Simulation summary

compound  space group  system  functional  remark  result  measured
monoclinic Ta2SnO6  C2/c, No. 15  -2% uniaxial strain along [010]  PET-OMAD-S+D3(BJ) (machine-learned potential)  -  energy relative to the unstrained cell 2.127 meV/atom; uniaxial stress, positive in tension -2.649 GPa  -
6H-BaRuO3  P63/mmc  -  SevenNet-l3i5 (machine-learned potential)  -  volume 13.8 Å³/atom  BaRuO3 (R-3m): volume 13.78 Å³/atom (diffraction)
TiPdGe  Pnma  +1% uniaxial strain along [001]  r²SCAN  -  calculated band gap 0.00 eV  -
tetragonal YbMn2Ge2  I4/mmm, No. 139  -1.6% biaxial strain in the (001) plane  LDA+SOC  not the ground state; 4f moments left out  density of states within about 0.2 eV of the Fermi level 0.724 states/eV per atom; largest spin moment on one atom 2.311 μB; largest orbital moment on one atom, in size 0.023 μB  YbMn2Ge2 (I4/mmm): ordered moment 3.03 μB (for Mn, at 10 K, by neutron diffraction, on a powder)
orthorhombic MoTlO4  Cmmm, No. 65  -  GGA-PBEsol  -  formation energy -1.41 eV/atom  -
orthorhombic ordered In0.8Ga0.2As0.6P0.4  Imm2, No. 44  -  r²SCAN  -  formation energy -0.09 eV/atom  -
monoclinic Cu4PbSiS4Se2  Cm, No. 8  -  r²SCAN  -  density of states within about 0.4 eV of the Fermi level 0.319 states/eV per atom  -
orthorhombic In2Se  Fmm2, No. 42  -  GGA-PBEsol  -  density of states within about 0.2 eV of the Fermi level 0.337 states/eV per atom; mean Fermi velocity 6.933 10⁵ m/s  -
trigonal Cd5ZnS2Te4  P3m1, No. 156  -  GGA-PBEsol  -  lowest optical phonon at the zone centre (negative if imaginary) 18.53 cm⁻¹  -
Zr2Fe3Ni  R-3m  -  r²SCAN  not the ground state  magnetic moment 0.92 μB/atom  -
Nb5WMo4  P4/mmm  -  vdW-DF  -  density of states within about 0.2 eV of the Fermi level 0.690 states/eV per atom  -
orthorhombic Sr2Ta2O7  Cmcm, No. 63  -  mTASK  -  calculated smallest direct gap 4.125 eV  band gap 4.5 eV
trigonal RaSr2Cd6As6  P-31m, No. 162  -  r2SCAN0  -  calculated smallest direct gap 1.589 eV  -
Ni5Au  P4/mmm  -  HSE  doubtful: the run may have ended in a false, metastable or unconverged electronic or spin state  density of states within about 0.2 eV of the Fermi level 0.358 states/eV per atom; spin polarisation near the Fermi level -40.34 %; elastic constant C11 317.0 GPa; elastic constant C12 -20.86 GPa; elastic constant C13 169.4 GPa; elastic constant C33 151.4 GPa  -
monoclinic Sc5TiRu8In2  P2/m, No. 10  -  r²SCAN  -  volume 16.1 Å³/atom  -
cubic spinel MgV2O4  -  -  LDA+SOC  not the ground state  magnetic moment 0.45 μB/atom  -